DFT results

thallium arsenic selenide (Tl3AsSe3) (R3m), neutral arsenic vacancy defect (Vac_As), supercell of 28 atoms; DFT-LDA (remark: doubtful); net spin magnetisation per cell 0.254 μ_B; highest spin magnetic moment among all atomic sites 0.021 μ_B
Al5P2Sb3 (R3m), (11-20) surface, 6.2 Å film; HSE03; calculated VBM–CBM gap 0.5 eV
La2Ag2O5 (lanthanum silver oxide) (C2/m), (100) slab, thickness t = 18.4 Å; DFT (PBEsol) (remark: doubtful); WF 4.8 eV
Y-Pt-Al compound Y2PtAl (P4/mmm), neutral yttrium-on-aluminum antisite defect (Y_Al), supercell of 32 atoms; DFT (r2SCAN); electronic DOS in a window of about ±0.4 eV centered on the Fermi energy 0.563 states/eV per atom
Zr4MoIn3 (P4/mmm); r2SCAN+SOC; electronic DOS in a window of about ±0.4 eV centered on the Fermi energy 0.607 states/eV per atom
Sc2Rh6B (Fm-3m), (111) surface, 18.3 Å film; DFT (PBEsol); surface energy per unit area 2.4 J/m²
CsCl-type SmTl; SevenNet-l3i5 (machine-learned potential); volume per atom 29 A^3/atom; vs lab value: volume 28.09 Å³/atom (diffraction)
In-Sn compound In2Sn5 (Immm), (100) slab, thickness t = 5.0 Å; hybrid DFT (HSE06) (remark: doubtful); electronic DOS in a window of about ±0.2 eV centered on the Fermi energy 0.507 states/eV per atom